With SevenNet-0 (machine-learned potential), we obtain for LiCo2IO6 (R3) (remark: doubtful: it relaxed to a cell whose proportions differ from the given one's by over 8%) a G$_{VRH}$ of 24.02 GPa, a Young's modulus E in the Hill approximation of 65.29 GPa, an elastic stiffness constant C$_{11}$ of 147.3 GPa, an elastic stiffness constant C$_{12}$ of 72.24 GPa, an elastic stiffness constant C$_{13}$ of 33.08 GPa and an elastic stiffness constant C$_{33}$ of 132.0 GPa.
With PET-OMat-S (machine-learned potential), we obtain for Sn$_4$Cu$_3$ (C2/m, no. 12) a volume of 20.2 Å³ per atom.
Calculations on TiAg2 (Cmcm) with DFT-r2SCAN (remark: not the ground state) yield a net spin moment of 0.24 μB per atom.
Calculations on WV$_4$Zr (F-43m, no. 216) with optB88-vdW yield a volume of 15.2 Å³ per atom.
Calculations on ZnRh$_2$Si (P4/mmm, no. 123) with DFT-PBEsol yield a directionally averaged resistivity–mean free path product of 12.65 10⁻¹⁶ Ω m², a basal-plane ρλ of 16.11 10⁻¹⁶ Ω m², a ρλ along the c-axis of 8.855 10⁻¹⁶ Ω m², a polycrystalline Poisson's ratio ν (Hill average) of 0.339, an isotropic aggregate V$_P$ of 5.683 km/s and a transverse sound velocity v$_t$ of the polycrystalline aggregate of 2.805 km/s.
With HISS+SOC, we obtain for CdSiN$_2$ (I-42d, no. 122) a calculated smallest valence-to-conduction band gap at the same k-point of 4.373 eV.
With WC, we obtain for Si7C (P-4m2) an average DOS within approximately ±0.2 eV of the Fermi level of 0.047 states/eV per atom.
With DFT-PBEsol, we obtain for AuPdSr$_2$N (P4/mmm, no. 123) (remark: doubtful) a direction-averaged Drude plasma frequency of 2.239 eV, a ħω_p,c of 3.037 eV and a ρλ along the c-axis of 22.77 10⁻¹⁶ Ω m².
Calculations on VScO$_2$Cl$_2$ (Pmm2, no. 25) with DFT (LDA) (remark: doubtful: it includes the strain energy of another functional's geometry) yield a mixing energy relative to ScOCl and VOCl in the Pmmn structure of 23.52 meV atom⁻¹.
With MS-B86bl, we obtain for HfVB2 (Amm2) a calculated bandgap energy of 0.00 eV.
Calculations on In$_2$YLaS$_6$ (Pmn2$_1$, no. 31) with DFT-PBEsol yield a volume of 22.1 Å³ per atom.
Calculations on ZnGeN$_2$ (R-3m, no. 166) ((10-10) in-plane biaxial strain of +1%) with DFT-HSE06 yield a calculated smallest valence-to-conduction band gap at the same k-point of 2.182 eV. Experiment gives unstrained ZnGeN2 (Pna21) a band gap of 3.2 eV (powder, diffuse reflectance at room temperature).
Calculations on MgSiPAs (I212121) with PET-MAD-S 1.6 (machine-learned potential) yield a G$_{VRH}$ of 33.97 GPa, a Young's modulus E in the Hill approximation of 87.02 GPa, a polycrystalline Poisson's ratio ν (Hill average) of 0.281, an isotropic aggregate V$_P$ of 6.131 km/s, a transverse sound velocity v$_t$ of the polycrystalline aggregate of 3.385 km/s and a Debye temperature Θ$_D$ from the average sound velocity of 399.8 K.
Calculations on CuAgZr$_2$ (P4mm, no. 99) with DFT-HSE06 yield an average DOS within approximately ±0.2 eV of the Fermi level of 0.476 states/eV per atom and an average band velocity magnitude at E$_F$ of 5.424 10⁵ m/s.
With DFT-r2SCAN, we obtain for Al$_2$PAs (P-4m2, no. 115) (-1.2% [001] uniaxial strain) a length of lattice vector a of 3.956 angstrom, a lattice constant c of 5.506 angstrom, a ρ of 3.080 g/cc, an average nearest-neighbor distance of 2.397 angstrom, a min. As–1NN distance of 2.437 angstrom and a longest As bond length in the first coordination shell of 2.437 angstrom.
Calculations on fluorite-type CoSi$_2$ (under biaxial strain of +2% in the (001) plane, other dimensions fixed) with DFT-r2SCAN yield an average DOS within approximately ±0.2 eV of the Fermi level of 0.341 states/eV per atom, an average band velocity magnitude at E$_F$ of 7.557 10⁵ m/s, a direction-averaged Drude plasma frequency of 6.344 eV, an in-plane Drude plasma frequency of 6.395 eV, a ħω_p,c of 6.242 eV and a directionally averaged resistivity–mean free path product of 9.575 10⁻¹⁶ Ω m². Measurements on unstrained CoSi2 (Fm-3m) find a plasma energy of 5.8 eV (optical).
With SevenNet-0+D3(BJ) (machine-learned potential), we obtain for Zn$_3$MgS$_2$Se$_2$ (Pm, no. 6) a volume of 21.8 Å³ per atom.
Calculations on ZnAgCd$_2$ (P4mm, no. 99) with DFT (LDA) yield a volume of 16.6 Å³ per atom.
Calculations on MoOBr$_2$I$_2$ (C2/m, no. 12) ((001) in-plane biaxial strain of +0.75%) with MS-PBEl yield a calculated bandgap energy of 0.00 eV.
With mBEEF, we obtain for CuYS$_2$ (P2/m, no. 10) a volume of 20.7 Å³ per atom. In experiments on CuYS2 (Pnma), the volume is 21.06 Å³/atom (diffraction).
With HSE06+BSE, we obtain for GaLaF$_6$ (Fm-3m, no. 225) (remark: doubtful) a binding energy of the first direct exciton of 2.716 eV, an E$_{opt}$ (first bright exciton) of 6.379 eV and a BSE refractive index at 589 nm of 1.473.
Calculations on MgBeCd4Se2Te4 (C2) (-1% uniaxial strain along [010]) with PET-MAD-S 1.6 (machine-learned potential) yield a strain energy per atom of 0.257 meV atom⁻¹ and an axial stress under uniaxial loading (tensile positive) of -0.273 GPa.
Calculations on AgMgCsS$_2$ (Cmme, no. 67) ((010) in-plane biaxial strain of +3%) with DFT-PBEsol yield a calculated smallest valence-to-conduction band gap at the same k-point of 2.477 eV.
Calculations on Al$_2$SiO (I-42d, no. 122) with revTPSS (remark: doubtful: it includes the strain energy of another functional's geometry) yield a formation enthalpy of -0.89 eV per atom.
Calculations on Zn$_6$MgS$_7$ (R3m, no. 160) with PET-OMat-S (machine-learned potential) yield a volume of 20.6 Å³ per atom.
Calculations on InBN$_2$ (P-4m2, no. 115) with DFT-PBEsol (remark: without LO-TO splitting) yield an ω$_{max}$(Γ) of 881 cm-1.
With GAM, we obtain for KNO2 (C2) a calculated bandgap energy of 2.54 eV.
With DFT-r2SCAN, we obtain for Nb₃TaAsN₃ (Pmm2, no. 25) an average DOS within approximately ±0.2 eV of the Fermi level of 0.412 states/eV per atom.
With DFT-HSE06, we obtain for Bi$_2$In$_2$AuAg (F222, no. 22) (remark: doubtful: it relaxed to a cell whose proportions differ from the given one's by over 8%) an incompressibility of 58 GPa.
With DFT-r2SCAN, we obtain for B$_3$As$_2$Sb (P-4m2, no. 115) (constrained to the B$_3$P$_2$Sb lattice) a lowest optical-branch frequency at the BZ center (negative for an imaginary mode) of 99.29 cm-1.
With DFT-r2SCAN, we obtain for Cu$_2$RbCs$_3$P$_2$ (Pm, no. 6) (remark: doubtful) an average high-frequency dielectric constant of 6.091 and a n$_∞$ (orientational average) of 2.468.
Calculations on Ba2MgAgAu4Zn4 (C2/m) with PET-OMat-S (machine-learned potential) yield a formation enthalpy of -0.47 eV per atom.